Calculations on rhombohedral GaV(BO$_{3}$)$_{2}$ (R$\bar{3}$) with r2SCAN yield a bulk modulus K of 211 GPa.
Calculations on monoclinic Ge$_{3}$SiS$_{8}$ (P2$_{1}$/m) with r²SCAN+rVV10 yield a highest optical phonon frequency for q → 0 including the nonanalytic term of 549 cm^-1 and a maximum principal static relative permittivity of 7.3.
Calculations on tetragonal BC$_{2}$P (I$\bar{4}$2d) with r2SCAN yield a density of 3.39 g/cc, a decomposition energy (negative if stable) of 131 meV/atom and a crystal binding energy relative to isolated atoms of 6.31 eV atom⁻¹.
Calculations on AgCuPa2N4 (P-6m2) with HSE06 yield a theoretical E$_{g}$^SOC of 2.53 eV and a decomposition energy (negative if stable) of 113 meV/atom.
Calculations on the (10-14) surface of BiInS2 (R-3m) with r²SCAN+rVV10 (remark: perhaps lowered by a distortion) yield a surface formation energy of 0.35 J/m2.
Calculations on Ba8InGaSb6O24 (I-4m2) with r²SCAN+rVV10 yield a net magnetization of 0.00 Bohr magnetons per atom.
With strained cells' stresses (r²SCAN+rVV10), we obtain for monoclinic BaLaThCuAu$_{2}$Bi$_{4}$ (Cc) (temperature: 300, bands: hse06, carriers: holes, doping: 19) a longitudinal elastic modulus (AMSET input) of 118 GPa.
With r2SCAN, we obtain for monoclinic Co$_{3}$RuB$_{4}$ (Pm) a shear modulus of 126 GPa and a modulus of elasticity of 330 GPa.
With r2SCAN, we obtain for tetragonal Na$_{4}$TeO$_{5}$ (I4/m) a net magnetization of 0.00 Bohr magnetons per atom.
Calculations on MgZn2-type Cu$_{2}$Cd with r2SCAN yield an average volume per atom of 14.3 Å³/atom.
Calculations on orthorhombic Zn$_{2}$TaN$_{3}$ (Cmc2$_{1}$) with HSE06 yield a theoretical minimum vertical gap between the valence and conduction bands of 3.67 eV, a theoretical E$_{g}$^SOC of 3.58 eV, a density of 7.71 g/cc and a decomposition energy (negative if stable) of -66 meV/atom. As measured, Zn2TaN3 (alloy, P63mc) has a band gap of 2.4 eV (film, UV-Vis absorption).
With r2SCAN, we obtain for rhombohedral ScHf$_{2}$NbMo$_{2}$C$_{6}$ (R$\bar{3}$m) an average volume per atom of 11.4 Å³/atom.
Calculations on monoclinic Ag$_{2}$CdSnSe$_{4}$ (P2/m) with r2SCAN yield an average volume per atom of 22.4 Å³/atom.
With r2SCAN, we obtain for triclinic Fe$_{8}$OsAl$_{6}$Si$_{9}$ (P$\bar{1}$) a maximum local magnetic moment of 0.48 μ_B and a net magnetization of 0.00 T.
With r²SCAN+rVV10, we obtain for Y2Sn3Te6 (C2/m) a density of 5.85 g/cc, a decomposition energy (negative if stable) of 39 meV/atom and a crystal binding energy relative to isolated atoms of 3.98 eV atom⁻¹.
With r2SCAN, we obtain for the (111) facet of orthorhombic Be$_{7}$SiN$_{6}$ (C222) (remark: may be polar) a surface formation energy of 1.89 J/m2.
With HSE06+D3, we obtain for monoclinic (OF$_{2}$)(CF$_{4}$) (P2$_{1}$) an average volume per atom of 16.4 Å³/atom.
Calculations on LiNi2P2 (I4/mmm) with PBEsol yield a density of 4.90 g/cc, a decomposition energy (negative if stable) of -3 meV/atom and an electronic density of states at the Fermi level N(E$_{F}$) of 0.49 per eV per atom.
Calculations on orthorhombic diboron trioxide (B$_{2}$O$_{3}$) (Imm2) (temperature: 300) with r2SCAN yield a largest eigenvalue of κ$_{lat}$ (r2SCAN, phonon BTE, T = 300 K) of 198.73 W/(m·K), an average lattice thermal conductivity κ$_{L}$ at room temperature without isotope scattering (Boltzmann transport equation, r2SCAN) of 145.82 W/(m·K), a fractional four-phonon contribution to the inverse lifetime of heat-carrying phonons at room temperature from Boltzmann transport theory at the r2SCAN level of 1.2 %, a phonon mean-free-path at a normalised accumulated thermal conductivity of 0.5 at room temperature (Peierls–Boltzmann equation, r²SCAN) of 100.7 nm, an a-axis lattice thermal conductivity at room temperature (r2SCAN, phonon BTE) of 198.73 W/(m·K) and a BTE-calculated b-direction phonon thermal conductivity κ$_{ph}$ at room temperature in r2SCAN of 121.82 W/(m·K). Experiment gives B2O3 (amorphous) a thermal conductivity of 0.58 W/(m K) (300 K).
Calculations on the (010) facet of monoclinic Bi$_{4}$In$_{8}$Ga$_{4}$O$_{21}$ (Cm) with r2SCAN (remark: perhaps lowered by a distortion) yield a surface formation energy of 1.01 J/m2.
With r2SCAN, we obtain for tetragonal CaYTe$_{2}$ (P4/nmm) a bulk modulus K of 52 GPa.
With r²SCAN+rVV10, we obtain for cubic Ag$_{3}$Ge$_{2}$Si$_{3}$P$_{6}$ (I$\bar{4}$3m) a density of 4.66 g/cc, a decomposition energy (negative if stable) of -38 meV/atom and a crystal binding energy relative to isolated atoms of 3.96 eV atom⁻¹.
Calculations on rhombohedral magnesium hexafluorogermanate (MgGeF$_{6}$) (R$\bar{3}$) (temperature: 300) with Boltzmann equation in r²SCAN yield a lattice thermal conductivity (κ$_{xx}$ + κ$_{yy}$ + κ$_{zz}$)/3 at room temperature in r2SCAN of 7.9 W/(m·K), a minimum principal component of κ$_{ph}$(300 K) from the BTE at the r²SCAN level of 7.04 W/(m·K), a highest-to-lowest directional ratio of lattice thermal conductivity κ$_{l}$ at room temperature obtained by solving the BTE with r2SCAN force constants of 1.35, an average phonon linewidth-to-frequency ratio at room temperature from the Boltzmann transport equation with r2SCAN of 2.07 % and a wave-like tunneling fraction of the lattice thermal conductivity at room temperature from the Boltzmann transport equation with r2SCAN of 4.18 %.
Calculations on fluorite-type PtSn$_{2}$ with r2SCAN yield a formation energy of -0.44 eV atom⁻¹.
Calculations on orthorhombic MgBe$_{2}$O$_{3}$ (Cmc2$_{1}$) with r2SCAN yield a bulk modulus K of 186 GPa.
Calculations on tetragonal aluminium trifluoride (AlF$_{3}$) (P4/nmm) with r2SCAN yield a density of 2.98 g/cc, a decomposition energy (negative if stable) of 23 meV/atom and a crystal binding energy relative to isolated atoms of 5.40 eV atom⁻¹. In the lab, AlF3 (R-3c) shows a density of 3.197 g/cm³ (293 K) and a cohesive energy of 2067.5 kJ/mol, or 5.3571 eV per atom (298 K, enthalpy of atomisation at 298.15 K).
Calculations on cubic Ca$_{3}$Al$_{2}$Si$_{3}$S$_{12}$ (Ia$\bar{3}$d) with r2SCAN yield a density of 2.64 g/cc, a decomposition energy (negative if stable) of 76 meV/atom and a crystal binding energy relative to isolated atoms of 4.49 eV atom⁻¹.
With HSE06, we obtain for rhombohedral Sc$_{2}$GeSe$_{4}$ (R$\bar{3}$m) a theoretical bandgap energy of 1.78 eV.
With r2SCAN, we obtain for hexagonal K$_{3}$Ta$_{3}$O$_{6}$(BO$_{3}$)$_{2}$ (P$\bar{6}$2m) an ε$_{∞}$ (r2SCAN) of 3.87.
With r²SCAN+U, we obtain for KDy2CuO4 (P63/mmc) an average volume per atom of 15.7 Å³/atom.
Calculations on the (10$\bar{1}$3) facet of trigonal Mg$_{11}$N (P$\bar{3}$m1) with r2SCAN yield a work function φ of 3.65 eV.
Calculations on ZrI2 (P63/mmc) with G0W0 from r²SCAN yield a fast impact-ionisation onset E$_{onset}$ (electrons, G0W0) of 2.6 eV, a theoretical G0W0 quasiparticle gap used in the ionisation rate calculation of 0.94 eV, a fast impact ionisation onset E$_{onset}$ for holes (G₀W₀) of 4.6 eV and a G0W0 quasiparticle lifetime of electrons 15 eV above the conduction band minimum of 0.49 fs. Measurements on ZrI2 (α (β-MoTe2 type), P21/m) find a band gap of 0.1 eV (approximate, electrical).